Crystal	Functional	Cell volume per atom [Å^3/atom]	expt.
simple cubic Sn	DFT (PBE)	29.9	Sn (I41/amd): volume 27.06 Å³/atom (298 K, diffraction)